Calculated properties

| Formula | Symmetry | Case | Method | Remark | Result | measured |
|---|---|---|---|---|---|---|
| zinc-blende ZnO | - | - | PBEsol on HSE06 bands + spin-orbit coupling | - | electron mobility at 300 K (mean over directions) 309.0 cm²/(V s); electron mobility at 300 K (in the strained plane, on average) 309.0 cm²/(V s); electron mobility at 300 K (normal to the strained plane) 309.0 cm²/(V s) | ZnO (wurtzite, P63mc): electron mobility 200 cm²/(V s) (bulk) |
| As2 Ca2 Zn1 | I4/mmm, tetragonal | - | r2SCAN | - | mean electron effective mass 0.69 electron masses | - |
| Ga2 N1 P1 | P-4m2, tetragonal | - | PBEsol | - | bulk modulus 118 GPa | - |
| Al3 Ga1 N4 | P-4m2, tetragonal | +3% [001] uniaxial strain, lateral dimensions fixed | PBEsol | - | computed smallest direct gap 3.061 eV | Al3 Ga1 N4 (alloy, P63mc): band gap 5.2 eV (film, doped, 295 K, photoluminescence) |
| AlB2-type TiB₂ | - | (0001)-plane biaxial strain: -1% | PBE | - | volume 8.4 Å³ per atom | unstrained TiB2 (P6/mmm): volume 8.59 Å³/atom (diffraction) |
| C2 Hf1 Ta1 V1 | R3m, rhombohedral | - | SevenNet-0 (machine-learned potential) | - | formation energy -0.62 eV per atom | - |
| MoCo2Al | P4/mmm | on the lattice of NbCo2Al | LDA | - | computed band gap 0.00 eV | - |
| F3 H1 Na4 | Pm-3m, cubic | - | PBEsol | - | density 2.463 g/cm³; mean distance to the nearest neighbour 2.329 Å; lattice constant a 4.658 Å; mean distance from F to its 6 nearest neighbours 2.329 Å; mean distance from H to its 6 nearest neighbours 2.329 Å | - |
| B6 Lu1 Y2 | R-3m, rhombohedral | - | PET-OMAD-S (machine-learned potential) | - | bulk modulus 166 GPa | - |
| antifluorite Rb₂Te | Fm-3m, cubic | - | WC | doubtful | hole mass (harmonic mean over directions) 2.211 m_e | - |
| cubic CdTe | F-43m, cubic | - | PBEsol | - | lattice constant a 6.470 Å; density 5.887 g/cm³; mean distance to the nearest neighbour 2.801 Å; shortest distance from Cd to its first shell of neighbours 2.801 Å; longest distance from Cd to its first shell of neighbours 2.801 Å | a = 6.481 Å (zincblende, 300 K), density 5.8 g/cm³ (zinc blende) |
| Ca1 Pd5 | P6/mmm, hexagonal | - | MACE-MPA-0 (machine-learned potential) | - | volume 18.6 Å³ per atom | volume 16.15 Å³/atom (diffraction) |